{"compound": "C14 CeOs₂", "method": "PET-OMat-S (machine-learned potential)", "volume [Å³/atom]": 18.5}
{"compound": "CaAg₂S₂", "space_group": "P-3m1, #164", "system": "(11-20) surface, 8.3 Å thick layer", "method": "HISS", "calculated band gap [eV]": 2.38}
{"compound": "RbK₃Au₂P₂", "space_group": "Pm, #6", "system": "neutral point defect V_P (site 1 of 2), 32 atoms/cell", "method": "r2SCAN", "remark": "doubtful: the moment doesn't fit the electron count, so bands are partly filled on this k-mesh", "net spin moment of the cell [μB]": 0.793, "largest spin moment on one atom [μB]": 0.038}
{"compound": "Hf₂Ta₃Ge₄", "space_group": "P2₁/c, #14", "system": "neutral point defect Ta_Ge (next to 1 Ge, 3 Hf and 5 Ta), 36 atoms/cell", "method": "r2SCAN", "density of states within about 0.4 eV of the Fermi level [states/eV per atom]": 0.347}
{"compound": "Y2CuTe", "space_group": "Cmcm", "method": "PBEsol", "formation energy [eV/atom]": -0.79}
{"compound": "Sc₂Mn₃Al", "space_group": "R-3m, #166", "system": "point defect Lu_Sc, substituted fraction x = 1/8", "method": "HSE06", "density of states within about 0.4 eV of the Fermi level [states/eV per atom]": 0.535}
{"compound": "MgRhCoSi", "space_group": "F-43m, #216", "method": "HSE06", "calculated band gap [eV]": 0.00}
{"compound": "ZrIrAs", "space_group": "Imm2", "method": "SevenNet-l3i5 (machine-learned potential)", "remark": "without LO-TO splitting", "highest zone-center phonon frequency [cm-1]": 236}
{"compound": "ordered Cd₀.₇₅Zn₀.₂₅S", "space_group": "P-4m2, #115", "system": "point defect Ga_Cd (site 2 of 2), substituted fraction x = 1/12", "method": "PBEsol", "substitution energy [eV]": 0.70}
{"compound": "B19 TiPd", "method": "PET-OMat-S (machine-learned potential)", "formation energy [eV/atom]": -0.55}
{"compound": "NaYP₂O₇ (sodium yttrium pyrophosphate)", "space_group": "P2₁, #4", "system": "point defect Sb_P (site 1 of 2), substituted fraction x = 1/8", "method": "OFR2", "remark": "doubtful: it includes the strain energy of another functional's geometry", "substitution energy [eV]": 4.78}
{"compound": "Na₂AgCl₃", "space_group": "I4/mmm, #139", "method": "TASK", "mean electron effective mass [m_e]": 0.49}
{"compound": "ordered Ge₀.₈Si₀.₂", "space_group": "Cm, #8", "system": "point defect Sn_Si (site 2 of 2), substituted fraction x = 1/6", "method": "TASK", "calculated widest gap near the Fermi level [eV]": 0.960, "calculated gap between filled and empty levels [eV]": 0.960, "measured": "undoped Ge0.8Si0.2 (diamond, random alloy, Fd-3m): band gap = 0.85 eV (300 K)"}
{"compound": "TaNiGa", "space_group": "P-62m", "method": "PBEsol", "bulk modulus [GPa]": 207}
{"compound": "Y₃PdZn₂", "space_group": "P4/mmm, #123", "system": "(110) surface, 5.0 Å thick layer", "method": "HSE06", "density of states within about 0.2 eV of the Fermi level [states/eV per atom]": 0.934}
{"compound": "MnGa₂O₄ (manganese gallate)", "space_group": "I-4, #82", "system": "point defect Al_Ga (site 2 of 2), substituted fraction x = 1/10", "method": "HSE06", "remark": "doubtful: it includes the strain energy of another functional's geometry", "substitution energy [eV]": -2.95}
{"compound": "Ru₂Rh₃CoAl₆", "space_group": "I4/mmm, #139", "system": "neutral point defect Ru_Rh (site 2 of 2), 24 atoms/cell", "method": "LDA", "density of states within about 0.4 eV of the Fermi level [states/eV per atom]": 0.392}
{"compound": "tetragonal diplatinum silicide", "method": "HSE12s", "density of states within about 0.4 eV of the Fermi level [states/eV per atom]": 0.209}
{"compound": "NiSe", "space_group": "P63/m", "system": "(0001) surface, 3.7 Å film", "method": "PBEsol", "ionization energy [eV]": 5.12}
{"compound": "NdCoGe2", "space_group": "Cmcm", "system": "(001) surface, 4.1 Å film", "method": "PBEsol", "work function [eV]": 3.64}
{"compound": "Sc₃IrRh₂Sn₃", "space_group": "P-62m, #189", "method": "TM", "density of states within about 0.2 eV of the Fermi level [states/eV per atom]": 0.665}
{"compound": "C15 ThOs₂", "system": "neutral point defect V_Os, 24 atoms/cell", "method": "r2SCAN", "density of states within about 0.4 eV of the Fermi level [states/eV per atom]": 0.955}
{"compound": "Heusler TiCu₂Al", "system": "point defect Ag_Cu, substituted fraction x = 1/16", "method": "r2SCAN-L", "remark": "doubtful: it includes the strain energy of another functional's geometry", "substitution energy [eV]": 0.84}
{"compound": "Ru₄NiAl₅", "space_group": "P4/mmm, #123", "method": "r2SCAN", "density of states within about 0.2 eV of the Fermi level [states/eV per atom]": 0.606}